DFT results

Compound  Symmetry  System  Method  Result  expt.
F$_6$SbTe$_2$  P$\bar{1}$, No. 2  -  HSE06+D3  calculated least direct gap 1.62 eV; density 4.84 g/cm³; energy above competing phases 78 meV/atom  -
Lu2Ge2O7  C2/m  -  DFT-HSE06  calculated least direct gap 5.75 eV; calculated band gap with spin-orbit coupling 5.74 eV  -
PbSb2O6-type strontium metaantimonate  -  -  DFT-HSE06  calculated least direct gap 5.02 eV; calculated band gap with spin-orbit coupling 4.80 eV  band gap 5.0 eV (powder, optical)
GeSCl2  Pnna  -  DFT-HSE06  calculated least direct gap 4.47 eV  -
AGS  P3m1, No. 156  -  DFT-r2SCAN  calculated least direct gap 1.52 eV  AgGaS2 (I-42d): band gap 2.58 eV
Hf$_2$O$_6$Ti  P4$_2$/mnm, No. 136  -  DFT-HSE06  calculated least direct gap 4.36 eV  -
RbSbSe$_2$  C2/c, No. 15  -  DFT-HSE06  calculated least direct gap 2.11 eV; calculated band gap with spin-orbit coupling 1.98 eV  -
InO$_8$P$_2$Sc  I$\bar{4}$m2, No. 119  -  DFT-HSE06  calculated least direct gap 5.96 eV; calculated band gap with spin-orbit coupling 5.96 eV; density 4.50 g/cm³; energy above competing phases 28 meV/atom  -
Bi$_3$InO$_6$  Cmc2$_1$, No. 36  -  DFT-HSE06  calculated least direct gap 3.19 eV; calculated band gap with spin-orbit coupling 2.80 eV; density 8.65 g/cm³  -
BaSrCaPd3O6  Fmmm, orthorhombic  no spin  DFT-r2SCAN  calculated least direct gap 1.67 eV  -
Al$_2$GeMgN$_4$  Pc, No. 7  -  DFT-HSE06  calculated least direct gap 4.61 eV; density 3.91 g/cm³; energy above competing phases 16 meV/atom  -
Hg2ZnTe3  Cc  -  DFT-HSE06  calculated least direct gap 0.65 eV; calculated band gap with spin-orbit coupling 0.36 eV  -
GeO$_8$Zr$_3$  I$\bar{4}$2m, No. 121  -  DFT-HSE06  calculated least direct gap 5.93 eV; calculated band gap with spin-orbit coupling 5.72 eV  -
CdAlBiTe  R3m  -  DFT-HSE06  calculated least direct gap 0.58 eV; density 5.90 g/cm³; energy above competing phases 4 meV/atom  -
InLi$_3$O$_8$P$_2$  C2/m, No. 12  -  DFT-HSE06  calculated least direct gap 5.78 eV; calculated band gap with spin-orbit coupling 5.59 eV  -
MgZn4O5  Cmc21  -  DFT-HSE06  calculated least direct gap 3.01 eV  Zn0.8Mg0.2O (alloy, Fm-3m): smallest direct gap 4.73 eV (film, abstract says band gap)